First-principles data

Compound  Space group  Case  Functional  Remark  Result  measured
wurtzite magnesium selenide  -  +2.4% biaxial strain in the (11-20) plane  PET-OMat-S (machine-learned potential)  -  volume 28 Å³/atom  -
TaIr  P4/mmm  +0.5% uniaxial strain along [100]  hybrid DFT (HSE06)  -  volume 16 Å³/atom  unstrained TaIr (Pmma): volume 15.47 Å³/atom (diffraction)
Al3NPAs  Imm2  +0.5% uniaxial strain along [010]  DFT-PBEsol  without LO-TO splitting  highest zone-center phonon frequency 505 cm-1  -
ordered Cd0.625Hg0.375S  P3m1  -3% biaxial strain in the (0001) plane  DFT-PBEsol  -  lowest optical phonon at the zone centre (negative if imaginary) 15.34 cm⁻¹  -
tungstenite (tungsten disulfide)  P6_3/mmc  +1% biaxial strain in the (0001) plane  vdW-DF3-opt1  -  volume 18 Å³/atom  unstrained WS2 (P63/mmc): volume 17.68 Å³/atom (diffraction)
Ta4TiC2N3  P3m1  -  DFT (LDA)  -  net magnetic moment 0.0 μB/atom  -
SnWMoS6  Cm  -  rVV10  -  formation energy -0.6 eV/atom  -
Ga2AlPSb2  I-4m2  on the lattice of Ga2AlPAs2  DFT (r2SCAN)  -  mean distance to the nearest neighbour 2.396 Å; mean distance from the Sb site to its 4 nearest neighbours 2.490 Å  -
SrMnCuP2  I-4m2  -  DFT (r2SCAN)  not the ground state  net magnetic moment 0.8 μB/atom  -
TiSnSe2Te2  C2/m  -  PET-MAD-S 1.6 (machine-learned potential)  doubtful: it relaxed to a cell whose proportions differ from the given one's by over 8%  formation energy -0.7 eV/atom  -
PbGeSi2O8  Immm  -  DFT (LDA)  -  hole mass (harmonic mean over directions) 1.367 m_e  -
In4Al2NP5  Pm  -  MS-B86bl  -  volume 22 Å³/atom  -
YTiN2  R-3m  -  MS-PBEl  -  density of states within about 0.2 eV of the Fermi level 0.314 states/eV per atom; mean Fermi velocity 5.994 10⁵ m/s  -
Sr2AsI  R-3m  -1.5% uniaxial strain along [1-100]  optB88-vdW  -  calculated band gap 1.5 eV  -
Nb3Ir  Pm-3n  -  MACE-MPA-0 (machine-learned potential)  without LO-TO splitting  highest zone-center phonon frequency 242 cm-1  -
zinc-blende magnesium telluride  -  +0.8% biaxial strain in the (001) plane  optB88-vdW  -  calculated smallest direct gap 2.398 eV  unstrained MgTe (F-43m): band gap 3.6 eV